* InP with 3×10¹³ cm⁻³ Zn at +0.55% strain: VASP (r2SCAN) binding energy 38.6 meV, rms radius 2.61 nm, freeze-out temperature 50.1 K
* BeAlB (110) surface (space group F-43m, No. 216): r2SCAN+rVV10 surface energy 2.07 J/m²
* Er<sub>4</sub>Cu(C<sub>2</sub>O<sub>4</sub>)<sub>2</sub>(HPO<sub>3</sub>)<sub>4</sub>(OH)·7H<sub>2</sub>O (space group P1, No. 1): r2SCANh (remark: 4f moments left out) net moment 0.00 μB per atom
* LiBiO<sub>2</sub> (space group P4/nmm, No. 129): HSE06+D3 computed least direct gap 1.65 eV, density 7.75 g/cm³, energy above competing phases 64 meV/atom
* Zr2ReNi (space group Fm-3m), (311) surface: r2SCAN+rVV10 surface energy 2.59 J/m²
* Pt/Ru(0001) (ε = −1.5%, T = 400 °C, p = 100 Pa): our DFT code (PBE) (remark: counted from water less hydrogen) energy of adsorbed O 1.93 eV
* CaFeIrSi<sub>2</sub> (space group I-4m2, No. 119): r²SCAN density 7.04 g/cm³, energy above competing phases 20 meV/atom, cohesive energy 5.32 eV/atom, states at Fermi level 0.38 per eV per atom
* MnOs (space group Pm-3m): r²SCAN largest atomic moment 3.26 μB, magnetisation 1.31 T, size of the spin polarisation at Fermi level 81 %, lead of parallel spins over the best other order 72.5 meV per magnetic atom
* CsCuNiSe<sub>2</sub> (space group I-4m2, No. 119): GGA-PBE largest atomic moment 0.69 μB, magnetisation 0.00 T, size of the spin polarisation at Fermi level 0.0 %, lead of parallel spins over the best other order -10 meV per magnetic atom
* La<sub>2</sub>YGaO<sub>6</sub> (space group R-3, No. 148): r²SCAN volume 13.6 Å³ per atom
* SnS–SnSe mixed crystal with 35% SnSe and Na impurities at a density of 10^19.2 cm⁻³ (growth conditions: 200 °C, anion share 1): our DFT code (r2SCAN) log10 of the holes per cm³ 19.24, acceptor level 0.00128 eV, supersaturation -0.112 eV
* Ti<sub>3</sub>ZnC (space group Pm-3m, No. 221): r²SCAN density 5.14 g/cm³, energy above competing phases 7 meV/atom, cohesive energy 5.19 eV/atom, states at Fermi level 0.59 per eV per atom
* ThTeF<sub>2</sub> (space group Pmmn, No. 59): HSE06 computed least direct gap 2.15 eV
* ReMn<sub>2</sub>Ni<sub>3</sub> (space group P4/mmm, No. 123): GGA-PBE net moment 0.00 μB per atom
* AlGaAs<sub>2</sub> with a thickness of 1 µm and a doping concentration of 1 × 10¹⁵ cm⁻³: golden-rule ionisation rates on PBE orbitals with energies matched to HSE06 electrons' ionisation threshold 3.28 eV
* AgAlGeSe<sub>4</sub> (100) surface (space group I-4, No. 82): r2SCAN+rVV10 surface energy 0.59 J/m²
* +1% strained H<sub>3</sub>CO-Si-O-Si(O)(O)-F surface dimer: GGA-PBE strain and crowding energy 0.09 eV per dimer, ionisation energy 4.66 eV
* WTeO<sub>6</sub> (10-11) surface (space group R-3, No. 148), atoms: as cut: r2SCAN+rVV10 semilocal ionisation energy 6.06 eV, semilocal electron affinity 3.57 eV
* chalcopyrite copper aluminium diselenide (space group I-42d, No. 122): r2SCAN+rVV10 volume 21.4 Å³ per atom [experiment: volume 21.54 Å³/atom (diffraction)]
* CsBa<sub>2</sub>PtAg<sub>4</sub> (01-18) surface (space group R-3m, No. 166): r²SCAN surface energy 0.39 J/m²
* Pt<sub>3</sub>Cu<sub>2</sub>Zn (space group P-3m1, No. 164): r²SCAN density 15.84 g/cm³, energy above competing phases 13 meV/atom, cohesive energy 4.71 eV/atom, states at Fermi level 0.29 per eV per atom
* half-Heusler TiRhSb (110) surface: r2SCAN+rVV10 surface energy 1.92 J/m²
* (111) face of copper after addition of 1 chlorine, 2 copper and 1 sulfur atoms (structure no. 571012): our DFT code (PBEsol) energy from the start -0.91 eV
* sodium-doped SnS with a dopant concentration of 10^18.4 cm⁻³, grown at 700 °C and anion share 1: VASP (PBEsol with hybrid band edges) (remark: in holes, at the solubility limit) log10 of the doping limit per cm³ 20.55